Computed values

Fe2CoSi (P4/nmm)
functional: r²SCAN
cell volume per atom: 10.9 Å3/atom

MnMoCl6 (P1)
functional: r2SCAN+U
cell volume per atom: 26.4 Å3/atom

AgHgSBr (P31)
functional: r2SCAN+rVV10
cell volume per atom: 25.6 Å3/atom
experiment: AgHgSBr (Pmma): volume = 26.49 Å³/atom (diffraction)

La2Rh9B6 (P6/mmm)
functional: GGA-PBE
cell volume per atom: 14.1 Å3/atom

SrCu2GeS4 (I-42m)
functional: r²SCAN
cell volume per atom: 20.4 Å3/atom
experiment: SrCu2GeS4 (P32): volume = 20.81 Å³/atom (diffraction)

Ti8O11 (P1)
functional: r2SCAN+U
cell volume per atom: 10.9 Å3/atom

KLaFe2O5 (P4/mmm)
functional: r2SCAN+U
cell volume per atom: 13.3 Å3/atom

ZrGeF6 (R3)
functional: HSE06
cell volume per atom: 18.3 Å3/atom

U2O2Se (P-3m1)
functional: HSE06
cell volume per atom: 18.9 Å3/atom

LiMg2Pd (Fm-3m)
functional: GGA-PBE
cell volume per atom: 17.1 Å3/atom

MnCl (R-3m)
functional: PBE0
cell volume per atom: 24.2 Å3/atom

tetragonal perovskite barium titanium oxide
functional: r²SCAN
cell volume per atom: 13.0 Å3/atom
experiment: volume = 12.86 Å³/atom (diffraction)

LiCoN (Pnma)
functional: r²SCAN
cell volume per atom: 10.1 Å3/atom

BaGeWN4 (I-4)
functional: HSE06
cell volume per atom: 18.3 Å3/atom

EuRh3B2 (P6/mmm)
functional: r²SCAN
cell volume per atom: 13.3 Å3/atom
experiment: volume = 13.03 Å³/atom (diffraction)

ScNiAs2 (P-3m1)
functional: r²SCAN
cell volume per atom: 17.1 Å3/atom

Co7Pd (P4/mmm)
functional: r²SCAN
cell volume per atom: 11.5 Å3/atom

Li2ZrSiO5 (P4/nmm)
functional: r²SCAN
cell volume per atom: 10.9 Å3/atom

LiBO2 (P-4m2)
functional: r²SCAN
cell volume per atom: 7.0 Å3/atom
experiment: LiBO2 (P21/c): volume = 9.26 Å³/atom (diffraction)

Li5Mn4O10 (P1)
functional: r2SCAN+U
cell volume per atom: 8.8 Å3/atom

FeSb2O6 (Immm)
functional: r2SCAN+U
cell volume per atom: 12.0 Å3/atom

davemaoite (monocalcium silicate) (Pm-3m)
functional: r2SCAN0
cell volume per atom: 8.9 Å3/atom
experiment: CaSiO3 (P-1): volume = 13.23 Å³/atom (diffraction)

Co2FeInSe4 (I212121)
functional: GGA-PBE
cell volume per atom: 22.6 Å3/atom

BaPa2O6 (Pnma)
functional: r2SCANh
cell volume per atom: 17.2 Å3/atom